Simulation summary

crystal & symmetry & case & theory & result & experiment \\
\hline
Mg$_{3}$NH$_{3}$ & Pm-3m, No. 221 & - & GGA-PBEsol & a 4.189 Å; mass per unit volume 2.031 g cm⁻³; mean distance to the closest neighbouring atom 2.095 Å & - \\
Ti3Nb3Al2C4 & P-3m1 & +3% biaxial strain in the (0001) plane & GGA-PBEsol & a 3.176 Å; lattice parameter c 18.23 Å; mass per unit volume 5.468 g cm⁻³; mean distance to the closest neighbouring atom 2.268 Å; min. Ti–1NN distance 2.103 Å; longest center-to-vertex distance in the Ti coordination polyhedron 2.213 Å & - \\
GaIn$_{2}$P$_{3}$ & Imm2, No. 44 & uniaxial strain ε = +1.5% along [100] & DFT-LDA & a 4.071 Å; b lattice parameter 12.05 Å; lattice parameter c 5.656 Å; mass per unit volume 4.694 g cm⁻³; mean distance to the closest neighbouring atom 2.407 Å; min. P–1NN distance 2.337 Å & - \\
tetragonal TiPbO$_{3}$ & - & - & GGA-PBEsol & a 3.874 Å; lattice parameter c 4.197 Å; mass per unit volume 7.989 g cm⁻³; mean distance to the closest neighbouring atom 1.998 Å & a = 3.904, c = 4.152 Å (tetragonal perovskite, 300 K), density = 8.014 g/cm³ (perovskite, from unit-cell volume) \\
cubic SnCsBr$_{3}$ & Pm-3m, No. 221 & - & GGA-PBE & a 5.910 Å; mass per unit volume 3.952 g cm⁻³; mean distance to the closest neighbouring atom 3.200 Å; min. Cs–1NN distance 4.179 Å; longest center-to-vertex distance in the Cs coordination polyhedron 4.179 Å & a = 5.796 Å (cubic perovskite, synchrotron powder XRD) \\
Bi$_{3}$As$_{5}$ & R3m, No. 160 & at 3 GPa & GGA-PBEsol & a 8.135 Å; lattice parameter c 10.37 Å; mass per unit volume 8.398 g cm⁻³; mean distance to the closest neighbouring atom 2.658 Å; min. Bi–1NN distance 2.789 Å; longest center-to-vertex distance in the Bi coordination polyhedron 3.055 Å & - \\
ordered Sn$_{0.75}$Ge$_{0.25}$O & - & nanosheet & GGA-PBE & a 5.358 Å; mean distance to the closest neighbouring atom 2.165 Å; distance between the outermost atomic planes 2.410 Å & - \\
Al$_{4}$CoRhTa$_{2}$ & R-3m, No. 166 & at 12 GPa & GGA-PBE & a 4.308 Å; lattice parameter c 20.96 Å; mass per unit volume 9.340 g cm⁻³; mean distance to the closest neighbouring atom 2.600 Å; ⟨d⟩ from the Ta site to its 14 NNs 2.808 Å & - \\